Q: What does MACE-MPA-0 (machine-learned potential) give for intermetallic WRu$_2$Al in Fm$\bar{3}$m (remark: without LO-TO splitting)?
A: The highest optical phonon frequency at Γ is 303 cm-1.

Task: estimate the DFT (PBEsol) result for intermetallic AuNiPdSn in P3m1 (biaxial ε$_∥$ = -1.2%, (11$\bar{2}$0) plane).
Answer: a-axis lattice constant 3.973 Å, lattice constant c 5.072 Å, mass density 11.34 g/cm^3, mean NN distance 2.500 Å, minimum first-shell distance around Ni 2.492 Å and maximum first-shell bond length around nickel 2.567 Å

Task: estimate the DFT (PBE) result for a 2D form of PdPtS$_2$Se$_2$.
Answer: a-axis lattice constant 5.616 Å, unit-cell edge length b 5.745 Å, mean NN distance 2.304 Å, vertical distance between the top and bottom atoms 6.066 Å, minimum first-shell distance around S 2.289 Å and maximum first-shell bond length around sulfur 2.358 Å

Q: What does DFT (PBEsol) give for α-CTa$_2$ (biaxial ε$_∥$ = -2%, (0001) plane)?
A: The average volume per atom is 13 Å^3/atom.
In the lab, unstrained CTa2 (P-3m1) shows a volume of 13.77 Å³/atom (293 K, diffraction).

Task: estimate the SevenNet-l3i5 (machine-learned potential) result for Ta6AuCu in Pm-3.
Answer: lowest optical-branch frequency at the BZ center (negative for an imaginary mode) 63.04 cm-1

Q: What does DFT (PBEsol) give for hcp Au?
A: The mass density is 19.23 g/cm^3, the a-axis lattice constant is 2.867 Å and the lattice constant c is 4.779 Å.
Measurements on it find a = 2.9, c = 4.88 Å (diffraction). Measurements on Au (fcc, Fm-3m) find a density of 19.28 g/cm³ (293 K, X-ray diffraction).

Task: estimate the r2SCAN meta-GGA result for In4P3As in Pmm2.
Answer: directionally averaged hole effective mass (harmonic mean) 0.133 m0

Q: What does GW (G0W0 from PBE) give for HLiO in P4/nmm (-0.8% uniaxial strain parallel to [110])?
A: The calculated minimum vertical band gap is 7.468 eV.

Task: estimate the PBE0 result for PbCd5S2Se4 in Cm (+1.5% uniaxial strain along [010], other dimensions held).
Answer: calculated minimum vertical band gap 2.817 eV

Q: What does DFT (PBE) give for the copper bromide CuBr in P6$_3$mc (fixed CuCl cell) (remark: without LO-TO splitting)?
A: The highest optical phonon frequency at Γ is 229 cm-1.
Experimentally, unstrained CuBr (F-43m) has a highest zone-centre phonon of 135 cm⁻¹ (77 K, inelastic neutron scattering).

Q: What does RPBE give for La2WS6 in R-3 (at 4.5 GPa) (remark: doubtful)?
A: The DOS within ~0.2 eV of E$_F$ is 0.187 states/eV per atom.

Task: estimate the DFT-LDA result for ordered AlP$_{0.5}$As$_{0.5}$ in R3m (remark: without LO-TO splitting).
Answer: highest optical phonon frequency at Γ 421 cm-1